Formula; Symmetry; Functional; Result; expt.
RbBaPuBr6; P-31c; r2SCAN+U; energy of formation -2.16 eV per atom; -
Cs4UGe8O20; P21/c; r2SCAN+U; "sizes of spin moments (with spin-orbit coupling, U) 1.56 μB; net spin moment (with spin-orbit coupling) 1.90 μB per formula unit"; -
Zr6PtBi; Pm-3; DFT (r2SCAN); "plasma frequency 2.44 eV; rms Fermi velocity 3.11 ×10⁵ m/s; resistivity times mean free path 28.2 ×10⁻¹⁶ Ω m²"; -
Zr8Ni3Au; C222; DFT (r2SCAN); energy of formation -0.33 eV per atom; -
C7H4EuO5P; Pna2_1; r2SCAN+rVV10; volume 11.1 Å³ per atom; -
Y2Cu2In3; C2/m; DFT (r2SCAN); "width of hyperbolic range 0.00 eV; mean interband ε2 from 800 to 2500 nm 43"; -
SrNi4Sb12; Im-3; DFT (r2SCAN); "nearest neighbours (Ni–Sb) 2.60 Å; nearest neighbours (Sr–Sb) 3.49 Å"; -
K2LiAgTe2; Ibam; r2SCAN+rVV10; "electron density of states mass 0.23 m_e; effective density of conduction states at 300 K 2.8e+18 per cm³; distance to the next conduction band 0.50 eV; hole mass 0.94 m_e; hole density of states mass 1.6 m_e; effective density of valence states at 300 K 4.9e+19 per cm³"; -
TiRhPdSn; I-4m2; DFT (r2SCAN); states at Fermi level with spin-orbit coupling 0.29 per eV per atom; -
FrKAuSb; P21/m; DFT (r2SCAN); r2SCAN gap without the coupling 0.79 eV; -
Ba2NpO2(PO4)2; C2/m; r2SCAN shifted to the HSE06 gap; "refractive index at long wavelengths 1.71; electronic permittivity 2.94; refractive index at 589 nm 1.74; birefringence at long wavelengths 0.078; birefringence at 589 nm 0.072; Abbe number 44"; -
VFeCoGe; F-43m; DFT (r2SCAN); "interband ε2 (3 eV) 21; interband ε2 (5 eV) 9.4"; -
Rh12IrPt3; P4/mmm; DFT (r2SCAN); "width of hyperbolic range 0.00 eV; mean interband ε2 from 800 to 2500 nm 63"; -
Ag2Te3Se4; C2/c; hybrid DFT (HSE06); computed band gap with spin-orbit coupling 0.00 eV; -
La4GaSiN; Cmcm; DFT (r2SCAN); "electrons per atom (filled shells, Ga 4p) 2.3; band centre from the Fermi level (filled shells, Ga 4p) -1.03 eV; electrons per atom (filled shells, Si 3p) 3.1; band centre from the Fermi level (filled shells, Si 3p) -1.63 eV; electrons per atom (filled shells, N 2p) 3.8; band centre from the Fermi level (filled shells, N 2p) -3.17 eV"; -
gadolinium scandate (GdScO3); R-3c; hybrid DFT (HSE06); computed band gap 5.47 eV; -
Y2RuIr; P4/mmm; DFT (r2SCAN); bulk modulus 131 GPa; -
Y12Ni5Sn; Immm; DFT (r2SCAN); net moment 0.00 μB per atom; -
ScRuCuAl; Pmmm; DFT (r2SCAN); energy of formation -0.51 eV per atom; -
La2AsTe; R-3m; r2SCAN+rVV10; energy of formation -1.91 eV per atom; -
niobium(III) oxide (Nb2O3); C2/c; DFT (r2SCAN); "absorption of a small sphere in water (400 to 700 nm) 8.2 μm²/μm³; absorption of a small sphere in water (700 to 1350 nm) 3.6 μm²/μm³"; -
fcc calcium; Fm-3m; DFT (r2SCAN); "elastic constant (C11) 22.8 GPa; elastic constant (C12) 15.5 GPa; elastic constant (C44) 16.7 GPa"; C11 22.8 GPa (single crystal), C12 18.2 GPa, C44 16 GPa
TiW4Si10; I4/mmm; DFT (r2SCAN); "reflectance (450 nm) 49 %; reflectance (550 nm) 45 %; reflectance (633 nm) 43 %; reflectance (650 nm) 43 %"; -
ZrTi2C2; R-3m; DFT (r2SCAN); "permittivity at 633 nm (ε1) 5.2; permittivity at 633 nm (ε2) 15"; -
C12H12Eu2O16; P-1; r2SCAN+rVV10; electron mass (at 6° from b) 48 m_e; -
Li2YAsO; P4/mmm; DFT (r2SCAN); "electrons per atom (filled shells, Y 4d) 1.8; band centre from the valence band top (filled shells, Y 4d) -3.04 eV; electrons per atom (filled shells, As 4s) 1.5; band centre from the valence band top (filled shells, As 4s) -10.00 eV; electrons per atom (filled shells, As 4p) 4.2; band centre from the valence band top (filled shells, As 4p) -1.82 eV"; -
Y3Ru2Rh; Cmmm; DFT (r2SCAN); volume 19.6 Å³ per atom; -
BaCoGe; Cmme; r2SCAN+rVV10; "mean Bader charge (Ba) 0.94 e; mean Bader charge (Co) -0.10 e; mean Bader charge (Ge) -0.85 e"; -
RuAu3Zn6; P2_1/m; DFT (r2SCAN); energy of formation -0.17 eV per atom; -
Y6Zn5Al; Cmmm; DFT (r2SCAN); "absorption of a small sphere in water (400 to 700 nm) 15 μm²/μm³; absorption of a small sphere in water (700 to 1350 nm) 5.4 μm²/μm³"; -
MnNi6In; P4/mmm; DFT (r2SCAN); "width of hyperbolic range 0.00 eV; mean interband ε2 from 800 to 2500 nm 35"; -
KPbNiF6; P312; r2SCAN+U; hole mass (in the ab plane) 4.9 m_e; -